{"compound": "LuOI", "space_group": "Cmcm", "method": "HSE06", "calculated least direct gap [eV]": 4.67}
{"compound": "M-Nb2O5", "experiment": "Nb2O5 (orthorhombic T-phase, Pbam): band gap 3.42 eV (powder, UV-vis spectroscopy)", "method": "HSE06", "calculated least direct gap [eV]": 3.28}
{"compound": "Hg3SO4", "space_group": "P2/c", "method": "HSE06", "calculated least direct gap [eV]": 2.47}
{"compound": "half-Heusler LiMgSb", "space_group": "F-43m", "method": "HSE06", "calculated least direct gap [eV]": 2.46}
{"compound": "ordered SnSe0.5S0.5", "space_group": "Pmn21", "method": "rev-vdW-DF2", "calculated least direct gap [eV]": 0.84}
{"compound": "Pt2TeBr2", "space_group": "I-4m2", "method": "HSE06", "calculated least direct gap [eV]": 2.21}
{"compound": "AlPS4", "space_group": "P-42c", "method": "HSE06", "calculated least direct gap [eV]": 3.62}
{"compound": "Be2SiC2", "space_group": "P42/nmc", "method": "r2SCAN", "calculated least direct gap [eV]": 1.40}
{"compound": "BeCN2", "space_group": "Fmm2", "method": "HSE06", "calculated least direct gap [eV]": 5.22}
{"compound": "HgSO4", "space_group": "Pmn21", "method": "HSE06", "calculated least direct gap [eV]": 3.72}
{"compound": "alpha-PbO2-type SnO2", "experiment": "SnO2 (Pbcn): band gap 3.74 eV (film, optical transmission)", "method": "HSE06", "calculated least direct gap [eV]": 3.21}
{"compound": "Na2InAlS4", "space_group": "I-4", "method": "HSE06", "calculated least direct gap [eV]": 3.78}